Calculated properties

[rVV10] ordered W0.5Mo0.5S2 (space group P-6m2, hexagonal): heat of formation = -0.93 eV atom⁻¹
[r2SCAN+D3(BJ)] AuGaF4 (space group Cmmm, orthorhombic): heat of formation = -1.96 eV atom⁻¹
[DFT (PBEsol)] hexagonal VB2: heat of formation = -0.80 eV atom⁻¹; vs lab value: formation enthalpy = -203.76 kJ/mol (298 K)
[r2SCAN+D4] CuGaSiO4 (space group Cc, monoclinic): heat of formation = -1.99 eV atom⁻¹
[MACE-MPA-0 (machine-learned potential)] Ni2TlAl (space group P4/mmm, tetragonal): heat of formation = -0.01 eV atom⁻¹
[r2SCAN meta-GGA] ordered Cd0.5Zn0.5Sn2O5 (space group Amm2, orthorhombic): heat of formation = -1.71 eV atom⁻¹
[DFT (PBEsol)] ordered W0.25Mo0.75N (space group P-6m2, hexagonal) (remark: doubtful: it includes the strain energy of another functional's geometry): heat of formation = -0.57 eV atom⁻¹
[DFT (PBEsol)] Cs2NaAlH6 (space group Fm-3m, cubic): heat of formation = -0.30 eV atom⁻¹
[DFT (PBEsol)] ordered NiGe0.5Si0.5 (space group Pmc21, orthorhombic) (remark: doubtful: it includes the strain energy of another functional's geometry): heat of formation = -0.44 eV atom⁻¹
[MACE-MPA-0 (machine-learned potential)] GeZr2O6 (space group P-3m1, trigonal): heat of formation = -2.70 eV atom⁻¹
[r2SCAN meta-GGA] spinel AlV2O4 (space group Fd-3m, cubic), initial structure: Imma (remark: not the ground state; doubtful: the cell's symmetry or starting geometry may have kept it from a lower structure): heat of formation = -2.81 eV atom⁻¹
[r2SCAN+rVV10] GePb4C5 (space group R3m, rhombohedral) (remark: doubtful: it includes the strain energy of another functional's geometry): heat of formation = 1.29 eV atom⁻¹
[DFT (PBEsol)] HfSi3O8 (space group P-4m2, tetragonal): heat of formation = -2.91 eV atom⁻¹
[DFT (PBEsol)] Fe14CoNi (space group Cmmm): heat of formation = 0.01 eV atom⁻¹
[r2SCAN meta-GGA] SnO2 (space group P6222, hexagonal) (remark: doubtful: it includes the strain energy of another functional's geometry): heat of formation = -1.42 eV atom⁻¹; vs lab value: SnO2 (tetragonal, P42/mnm): formation enthalpy = -577.6 kJ/mol (298.15 K)
[PET-OMat-S (machine-learned potential)] PtMoS2Te2 (space group P3m1, trigonal) (remark: doubtful: it includes the strain energy of another functional's geometry): heat of formation = -0.18 eV atom⁻¹
[DFT (PBE)] BeSc2P2S (space group P-6m2, hexagonal): heat of formation = -0.93 eV atom⁻¹
[DFT (PBE)] Be3MgS2Se2 (space group R3m, rhombohedral) (remark: doubtful: it includes the strain energy of another functional's geometry): heat of formation = -0.87 eV atom⁻¹
[DFT-LDA] ZrSiCSn (space group P3m1, trigonal) (remark: doubtful: it includes the strain energy of another functional's geometry): heat of formation = 0.56 eV atom⁻¹
[r2SCAN meta-GGA] Cu3NbSe2S2 (space group Cmm2, orthorhombic): heat of formation = -0.68 eV atom⁻¹
[DFT-LDA] AgScF4 (space group R-3m, rhombohedral): heat of formation = -3.06 eV atom⁻¹
[DFT (PBE)] NbTi2O6 (space group P-3m1, trigonal): heat of formation = -2.62 eV atom⁻¹
[RPBE] RuCo2Pt3Ni2 (space group P4mm): heat of formation = -0.04 eV atom⁻¹
[WC] Na2PO8Cl (space group P3, trigonal) (remark: doubtful: it relaxed to a cell whose proportions differ from the given one's by over 8%): heat of formation = -0.92 eV atom⁻¹
[DFT (PBE)] Ba2BiNbO6 (space group P4/mmm, tetragonal) (remark: doubtful: it includes the strain energy of another functional's geometry): heat of formation = -2.31 eV atom⁻¹
[MACE-MPA-0 (machine-learned potential)] CsH2PO4 (space group P21): heat of formation = -2.02 eV atom⁻¹; vs lab value: CsH2PO4 (P21/m): formation enthalpy = -374 kcal/mol (298 K)
[PBE+U] GdHo2AlO6 (space group Cmc21, orthorhombic): heat of formation = -3.85 eV atom⁻¹
[r2SCAN meta-GGA] Sr5Si3 (space group I4/mcm) (remark: doubtful: it includes the strain energy of another functional's geometry): heat of formation = -0.48 eV atom⁻¹; vs lab value: formation enthalpy = -350 kJ/mol, or -0.454 eV/atom (powder, 298 K, Knudsen effusion mass spectrometry and weight loss)
[DFT (PBEsol)] Pb5C3 (space group Pmm2, orthorhombic): heat of formation = 1.30 eV atom⁻¹
[PBEsol+D3] ZnIn2Se4 (space group I-4, tetragonal): heat of formation = -0.58 eV atom⁻¹
[MACE-MPA-0 (machine-learned potential)] Ge2Al2O5 (space group P-3m1, trigonal) (remark: doubtful: it includes the strain energy of another functional's geometry): heat of formation = -1.91 eV atom⁻¹
[SCAN] rutile HfO2 (remark: doubtful: it includes the strain energy of another functional's geometry): heat of formation = -3.88 eV atom⁻¹; vs lab value: HfO2 (phase not stated): formation enthalpy = -271.5 kcal/mol (298 K)